* Ca3F2Br4 (I4/mmm, #139): LDA mh* (harmonic average over directions) 1.662 mₑ
* TiO2-II (Pbcn): GFN1-xTB (tight binding) mh* (harmonic average over directions) 1.084 mₑ [measured: TiO2 (anatase, I41/amd): hole mass 0.8 m_e (298 K)]
* PbZn5S6 (P3m1, #156), using the HgZn5S6 cell parameters: PBEsol mh* (harmonic average over directions) 0.687 mₑ
* palladium thiophosphate (P-3m1, #164), uniaxial strain ∥ [1-100]: +3%, transverse dimensions constant: PBE+D3(BJ) mh* (harmonic average over directions) 1.312 mₑ, strain energy 1.351 meV per atom, uniaxial stress (tension positive) 0.728 GPa
* SrSnBr4 (P4/nmm, #129): LDA mh* (harmonic average over directions) 1.022 mₑ
* FeSbI (Pmn2_1, #31): r2SCAN mh* (harmonic average over directions) 0.818 mₑ, arithmetic mean of the Voigt and Reuss shear moduli 56.32 GPa, Young's modulus (Voigt–Reuss–Hill average) 133.5 GPa, Poisson's ratio (Hill) 0.185, polycrystalline longitudinal sound velocity 4.390 km/s
* cuprite red copper oxide, (001) plane strained biaxially by -1.2%: PBEsol mh* (harmonic average over directions) 0.365 mₑ, strain energy 0.616 meV per atom, ⟨σ∥⟩ (tension positive) -0.485 GPa [measured: unstrained Cu2O (cuprite, Pn-3m): hole mass 0.58 m_e]
* ordered BiBr0.5I0.5Cl2, two-dimensional crystal, under an in-plane biaxial strain of +1.5%: RPBE mh* (harmonic average over directions) 3.076 mₑ
* ZrHfSiO6 (P2, #3), +3% uniaxial strain parallel to [010]: PBEsol (remark: doubtful) mh* (harmonic average over directions) 2.401 mₑ
* ordered Ge1.5Si1.5N4 (Pm, #6): LDA mh* (harmonic average over directions) 1.229 mₑ
* Ge2ZrSiO6 (Amm2, #38): r2SCAN+rVV10 mh* (harmonic average over directions) 0.862 mₑ
* W4Se7S (Cm), +2.25% shear strain between [001] and [010]: PBE+D3(BJ) mh* (harmonic average over directions) 0.824 mₑ, strain energy 2.595 meV per atom, shear stress τ 1.889 GPa